compound, space group, system, theory, remark, result, measured
VPd3, "Pm-3m, No. 221", "+4.5% strain along [001], no Poisson relaxation", PBEsol+DMFT, -, calculated VBM–CBM gap 0.0 eV, -
ScLaSe3, "P21/m, No. 11", -, DFT-LDA, -, calculated smallest direct gap 0.556 eV, -
AuAsTe, "C2/c, No. 15", -, HSE06 hybrid DFT, -, theoretical density 8.249 g/cc; average distance from each atom to its closest neighbor 2.559 Å; a-axis length 11.42 Å; b lattice parameter 4.741 Å; unit-cell parameter c 12.17 Å; β angle of the conventional unit cell 102.5 degrees, -
C4H7BrINS2, "Cc, No. 9", -, DFT (PBEsol), -, average volume per atom 14 Å³ per atom, "volume 14.56 Å³/atom (293 K, diffraction)"
GaP (gallium(III) phosphide), "R-3m, No. 166", shear strain of +1.5% between the [11-20] and [1-100] directions, DFT (PBEsol), -, lowest zone-center optical phonon frequency (negative if imaginary) 70.78 1/cm, -
TaPd2Cu, "Fmmm, No. 69", in the unit cell of VPd2Cu, DFT (PBEsol), doubtful: it relaxed to a cell whose proportions differ from the given one's by over 8%, calculated VBM–CBM gap 0.0 eV, -
SnPt3S4Se4, P3m1, at 2 GPa, r²SCAN+D3(BJ), -, average volume per atom 20 Å³ per atom, -
Ba4Ir2AuZn, "P-6m2, No. 187", -, r²SCAN+rVV10, -, calculated VBM–CBM gap 0.0 eV, -
Hg3S2Se, P63mc, -, Stillinger-Weber (force field), -, average volume per atom 26 Å³ per atom, -
Cu2SiTe3, "Cc, No. 9", -, PET-MAD-S 1.6 (machine-learned potential), -, E_f -0.1 eV/atom, -
ordered Ba0.25Ca0.75S, "Cmmm, No. 65", -, BEEF-vdW, -, calculated smallest direct gap 2.449 eV, -
Al4NPSb2, "R3m, No. 160", -, PET-MAD-S 1.6 (machine-learned potential), -, average volume per atom 22 Å³ per atom, -